Formula, Symmetry, Case, Functional, Volume [Å³ per atom], experiment
Pt₁₄CuGe, C2/m, spin-unpolarized, r2SCAN meta-GGA, 15.1, -
hafnium germanate, I4₁/amd, -, HSE06 hybrid DFT, 11.6, HfGeO4 (I41/a): volume 10.34 Å³/atom (diffraction)
Cu₃Ta₂O₈, P1̄, -, r2SCAN meta-GGA, 11.5, -
AgMg₃Te₄, P4̄3m, -, r2SCAN meta-GGA, 33.4, -
ZrTa₂Ga₂C₂, P6₃/mmc, -, r2SCAN meta-GGA, 14.9, -
Ti₂MnAl, Pmma, -, r2SCAN meta-GGA, 14.5, -
rocksalt lanthanum monosulphide, Fm3̄m, -, r²SCAN+rVV10, 25.2, volume 25.08 Å³/atom (diffraction)
TlDy₁₅O₂₃(O₂), P1, -, r2SCAN meta-GGA, 14.7, -
Li₂VF₆, R3̄, -, r²SCAN+rVV10, 10.9, -
CaNiP₂O₇, P2₁/c, -, r²SCAN+U, 11.9, CaNiP2O7 (P-1): volume 11.32 Å³/atom (diffraction)
Pd₃Au₇, P3, -, r2SCAN meta-GGA, 16.7, -
CaCdMn₁₁Al₇Si₁₁O₄₄(AsO₄), P1, -, r²SCAN+U, 10.1, -